First-principles data

Bi2GeO5 in Cmc2_1 was studied in r²SCAN, where its volume equals 15 Å³ per atom. Experimentally, it has a volume of 14.46 Å³/atom (diffraction).
Sc2SbAsO6 in Pm was studied in MACE-MPA-0+D3(BJ) (machine-learned potential), where its energy of mixing from ScAsO3 and ScSbO3 in the R3m structure equals 5.459 meV/atom.
A lead-on-tantalum substitution in L12 TaRh3 (1 out of 8) was studied in r²SCAN, where its substitution energy equals 2.5 eV.
the ordered CoSn0.5Ge0.5 (001) surface in P2_1/c (10.7 Å thin film) was studied in HSE, where its density of states within about 0.2 eV of the Fermi level equals 0.208 states/eV per atom, its spin polarisation near the Fermi level equals 18.47 % and its largest spin moment on one atom equals 1.891 μB.
Within r²SCAN, LaTa2Si2C in P4/mmm is found to have a volume of 18 Å³ per atom.
A boron-on-sulfur substitution (6-fold site) in Nb3S4 in P6_3/m (1 out of 16) was studied in HSE, where its density of states within about 0.4 eV of the Fermi level equals 0.309 states/eV per atom.
Within BLYP, a neutral vacancy on the platinum sublattice in PtAg5 in P4/mmm (Pt-rich environment, 24 atoms per supercell) (remark: doubtful: it includes the strain energy of another functional's geometry) is found to have a formation energy of -0.1 eV.
Within r2SCAN+rVV10, the Cr2RhN (11-20) surface in R3m (8.0 Å thin film) is found to have a density of states within about 0.2 eV of the Fermi level of 0.979 states/eV per atom.
A neutral vacancy on the arsenic sublattice (site 1 of 2) in CdHg4As2I4 in P2_1 (pure-element reservoirs, 44-atom supercell) was studied in GGA-PBEsol, where its formation energy equals 1.8 eV.
A neutral Mo-on-Zr antisite (site 2 of 2) in Hf2Zr2MoC5 in R3m (30-atom cell, from the pure elements) was studied in MS-B86bl (remark: doubtful: it includes the strain energy of another functional's geometry), where its formation energy equals 2.1 eV.
A lithium-on-manganese substitution in orthorhombic MnAl6 (1 out of 4) was studied in r²SCAN, where its lattice constant a equals 7.482 Å, its lattice constant b equals 6.513 Å, its lattice constant c equals 8.724 Å, its mean distance from the doped site to its 10 nearest neighbours equals 2.616 Å and its change in volume per atom equals 1.620 %.
the MnFe2Ni2 (0001) surface in R-3m (4.0 Å thin film) was studied in DFT-LDA, where its calculated band gap equals 0.0 eV.
ordered Cd0.75Hg0.25S in Pmn2_1 was studied in HSE, where its volume equals 26 Å³ per atom.
Within rev-vdW-DF2, HfZrTiS3Se3 in Cm is found to have a formation energy of -1.5 eV per atom.
the Mg2Rh (10-10) surface in P-62m (19.4 Å thin film) was studied in r²SCAN, where its mean distance to the nearest neighbour equals 2.646 Å, its distance between the film's outermost nuclei equals 17.73 Å and its shortest distance between two atoms equals 2.572 Å.
Within HSE, the (010) surface of MnIr5 in Cmmm (11.4 Å film) (remark: doubtful: it includes the strain energy of another functional's geometry) is found to have a surface energy of 3.2 J/m².
In substituting for Zn (next to 6 Pd and 8 Zn) in Pd2Zn3 in R-3m (1 in 21) was studied in r2SCAN+SOC, where its density of states within about 0.4 eV of the Fermi level equals 0.218 states/eV per atom.
Within OFR2, a neutral hafnium antisite on the tin site (site 1 of 3) in HfSn3S4Se4 in P3m1 (simulation box of 36 atoms) is found to have a calculated widest gap near the Fermi level of 0.526 eV and a calculated gap between filled and empty levels of 0.526 eV.
the ordered Cd0.5Zn0.5O (100) surface in Pna2_1 (14.7 Å thin film) was studied in r²SCAN, where its ionization energy equals 5.6 eV.
Within r²SCAN, a neutral vacancy on the hydrogen sublattice in H6Cu3ZnO6Cl2 in P-3m1 (pure-element reservoirs, 36-atom supercell) is found to have a formation energy of 2.3 eV.
Within HISS+SOC, the (010) surface of AgCdAlTe3 in Cm (11.1 Å film) is found to have an electron affinity of 3.5 eV.
Within r²SCAN, the neutral fluorine interstitial in MgScAlO4 in Imma (simulation box of 28 atoms) is found to have a net spin moment of the cell of 1 μB and a largest spin moment on one atom of 0.442 μB.
Within GGA-PBEsol, ordered In2Si0.25Ge0.75O in C2 is found to have a formation energy of -0.5 eV per atom.
Within GGA-PBEsol, V substituting for Nb (next to 12 Co, 1 Nb and 3 W) in TaNb2WCo8 in P3m1 (1 in 6) is found to have a substitution energy of 0.3 eV.